Compound  Symmetry  Theory  V/N [Å³ per atom]  experimental value
Y₂RuGa₈  P4/mmm  DFT-r2SCAN  18.4  -
FeNi  Cm  DFT-r2SCAN  11.3  FeNi (P4/mmm): volume 11.49 Å³/atom (diffraction)
Hf₄NbIn₃  P4/mmm  DFT-r2SCAN  21.3  -
Ce2Cr2Si2C  C2/m  DFT-r2SCAN  18.0  -
Cr₃NiRh₄  I4/mmm  DFT-r2SCAN  13.2  -
Hf₈C₂N₃  C2/m  DFT-r2SCAN  14.6  -
BaFe₂(PO₄)₂  P1  r2SCAN+U  12.4  -
La₂Rh₂In₃  C2/m  DFT-r2SCAN  23.4  -
Fe3Ni3Pt2  Pmmm  DFT-r2SCAN  12.4  -
Bi₂Cu₂PuO₄S₂  I4/mmm  DFT-r2SCAN  15.4  -
PtSi₂  Pnnm  DFT-r2SCAN  16.0  -
RhH  Fm-3m  DFT-r2SCAN  8.1  -
YCo₂Al₃  P6/mmm  DFT-r2SCAN  15.7  -
vanadium(III) sulfide  P2₁/c  DFT-r2SCAN  17.2  -
Ba₃CaTc₂O₉  P3̄m1  DFT-r2SCAN  14.0  -
Rh₃Ir₄  I4/mmm  DFT-r2SCAN  14.0  -